{"formula": "AgAu3O6", "sg": "Pc", "xc": "HSE06", "calculated least direct gap [eV]": 1.98, "calculated band gap with spin-orbit coupling [eV]": 1.73}
{"formula": "tetragonal CdZnSi2Sb4", "sg": "No. 82", "xc": "HSE06", "calculated least direct gap [eV]": 1.05, "calculated band gap with spin-orbit coupling [eV]": 0.85}
{"formula": "GaSCl", "sg": "Pnma", "xc": "HSE06", "calculated least direct gap [eV]": 3.90}
{"formula": "orthorhombic Sm3NbO7", "sg": "No. 40", "xc": "HSE06", "remark": "4f levels left out", "calculated least direct gap [eV]": 4.67}
{"formula": "cubic Li2MgSi", "sg": "No. 216", "xc": "r2SCAN", "calculated least direct gap [eV]": 2.39}
{"formula": "hexagonal SmInO3", "sg": "No. 185", "xc": "HSE06", "remark": "4f levels left out", "calculated least direct gap [eV]": 3.80, "experiment": "SmInO3 (Pnma): optical gap = 4.12 eV (powder, diffuse reflectance)"}
{"formula": "orthorhombic Ta2NbN5", "sg": "No. 63", "xc": "HSE06", "calculated least direct gap [eV]": 2.04}
{"formula": "monoclinic InTeI", "sg": "No. 14", "xc": "HSE06", "calculated least direct gap [eV]": 2.31}